Calculated properties

Zn3MgO4 (zinc magnesium oxide) in Cm; rev-vdW-DF2; theoretical band gap 0.00 eV [experimental value: Mg0.25Zn0.75O (alloy, wurtzite, P63mc): band gap 3.8 eV (film, 300 K, optical absorption)]
Hf2NS in Pmm2; MACE-MPA-0 (machine-learned potential); bulk modulus 184 GPa
SrCu2Sb2 in P4/nmm, -1% biaxial strain in the (001) plane; r²SCAN; lattice constant a 4.518 Å; lattice constant c 10.90 Å; density 6.843 g/cm³; mean distance to the nearest neighbour 2.780 Å; shortest distance from Sr to its first shell of neighbours 3.404 Å; longest distance from Sr to its first shell of neighbours 4.004 Å [experimental value: unstrained SrCu2Sb2 (CaBe2Ge2-type tetragonal, P4/nmm): a = 4.516, c = 10.901 Å (300 K, powder XRD)]
rock-salt KBr in Fm-3m; SevenNet-0 (machine-learned potential); longitudinal speed of sound in a polycrystal 2.427 km/s; transverse speed of sound in a polycrystal 1.560 km/s; elastic Debye temperature 151.2 K [experimental value: longitudinal speed of sound 3.075 km/s (isotropic speed), transverse speed of sound 1.685 km/s (NaCl structure, polycrystal, derived from elastic constants and density, VRH average), Debye temperature 177 K (calorimetric, low-temperature limit)]
HgZn3Te4 in P3m1; SevenNet-l3i5+D3(BJ) (machine-learned potential); bulk modulus 46 GPa
Ba2BiTaO6 in Pmm2, +3% uniaxial strain along [001]; HSE06@PBE; theoretical smallest direct gap 3.422 eV [experimental value: Ba2BiTaO6 (R-3): band gap 3.2 eV (film, 40 nm, optical absorption)]
CoPtPdNi in Pmmm; EAM (force field); bulk modulus 209 GPa
intermetallic RuNi2Ga in Fm-3m; GGA-PBE; volume 12.6 Å³ per atom
ZrTa2HfN4 in Cmmm, at 3 GPa; PW91; volume 11.3 Å³ per atom
intermetallic MoAl5 in P6322; EAM (force field); bulk modulus 66 GPa
cubic PbTiO3 in Pm-3m, started as Pm-3m; GW (G₀W₀@PBE); theoretical band gap 2.83 eV
trigonal Se; optB88-vdW; volume 26.2 Å³ per atom [experimental value: volume 26.10 Å³/atom (diffraction)]
half-Heusler LuNiBi in F-43m, -0.5% biaxial strain in the (001) plane; MACE-MPA-0+D3(BJ) (machine-learned potential); lowest optical phonon at the zone centre (negative if imaginary) 134.2 cm⁻¹
LaInSb in I41md, at 1.5 GPa; GGA-PBE; theoretical band gap 0.00 eV
Cd6ZnSTe6 in Cm, +1% biaxial strain in the (100) plane; GGA-PBEsol; lattice constant a 14.73 Å; lattice constant b 4.523 Å; lattice constant c 13.56 Å; density 5.681 g/cm³; mean distance to the nearest neighbour 2.689 Å; shortest distance from Cd to its first shell of neighbours 2.539 Å
Co2ZrSi2 (cobalt zirconium silicide) in I4/mmm, biaxial ε∥ = -3%, (001) plane; GGA-PBEsol; strain normal to the (001) plane 2.272 %
chalcopyrite MgSiAs2; revPBE+D3; lowest optical phonon at the zone centre (negative if imaginary) 77.60 cm⁻¹
In2GaAl5N8 (indium gallium aluminum nitride) in P3m1, biaxial ε∥ = +1.6%, (0001) plane; GGA-PBE; mean electron mass 0.22 electron masses
Mg2Cd2SSeTe2 in Pmm2; r²SCAN; volume 29.8 Å³ per atom
Ba2HfPbO6 (barium hafnium lead oxide) in P4/mmm, [001] axis strained uniaxially by -2.4%; r²SCAN (remark: doubtful); longest distance from O to its first shell of neighbours 2.128 Å
Sc4AlN5 in Immm, +1.5% biaxial strain in the (001) plane; GGA-PBEsol; energy relative to the unstrained cell 7.047 meV/atom; mean in-plane stress, positive in tension 7.131 GPa
LaIr3GeSi in P6/mmm; GGA-PBEsol; volume 17.0 Å³ per atom
MoSTe in R3m; DFT-LDA; shear modulus (Hill average) 42.44 GPa; Young's modulus (Hill average) 105.0 GPa; elastic constant C11 190.1 GPa; elastic constant C12 51.08 GPa; elastic constant C13 26.59 GPa
Hf3CrN4 (hafnium chromium nitride) in Pm-3m, keeping the Hf3TiN4 lattice; SevenNet-l3i5 (machine-learned potential); bulk modulus 232 GPa